{"compound": "monoclinic PbSn₅S₆", "space_group": "C2/m", "method": "MS-B86bl", "calculated band gap [eV]": 0.00}
{"compound": "rhombohedral Sr₂LaTaO₆", "space_group": "R3̄", "method": "PBEsol", "calculated band gap [eV]": 3.66}
{"compound": "Hf3TiC2N2", "space_group": "Cmmm", "method": "HSE06", "calculated band gap [eV]": 0.00}
{"compound": "rhombohedral PbSi₃Ge₄", "space_group": "R3m", "system": "(0001) biaxial strain, ε∥ = -2.25%, ε⊥ = 0", "method": "HSE06", "calculated band gap [eV]": 0.00}
{"compound": "hexagonal IrGe", "space_group": "P6₃/mmc", "system": "lattice parameters set to IrSn values", "method": "LDA", "calculated band gap [eV]": 0.00, "experiment": "unstrained IrGe (Pnma): band gap 0 eV (a metal, no gap)"}
{"compound": "hexagonal YTeF", "space_group": "P6₃mc", "system": "lattice parameters set to YSeF values", "method": "GLLB-SC", "calculated band gap [eV]": 2.80}
{"compound": "wurtzite CdS", "system": "(112̄0) plane strained biaxially by +0.5%", "method": "HSE06", "calculated band gap [eV]": 2.11, "experiment": "unstrained CdS (P63mc): band gap 2.4 eV (bulk)"}
{"compound": "tetragonal CaPtSiGe₂", "space_group": "I4mm", "system": "(110) plane strained biaxially by -1.2%", "method": "HISS", "calculated band gap [eV]": 0.00}
{"compound": "Au2SnSSe2", "space_group": "Cmc21", "system": "on the lattice of Ag2SnSSe2", "method": "LDA", "calculated band gap [eV]": 0.00}
{"compound": "orthorhombic Au₃Si", "space_group": "Pmm2", "method": "HISS", "calculated band gap [eV]": 0.00}
{"compound": "RbGaH4", "space_group": "F-43m", "method": "HSE06", "calculated band gap [eV]": 5.90}
{"compound": "Mn4HgSTe4", "space_group": "R3m", "system": "on the lattice of Mg4HgSTe4", "method": "HSE06", "calculated band gap [eV]": 0.91}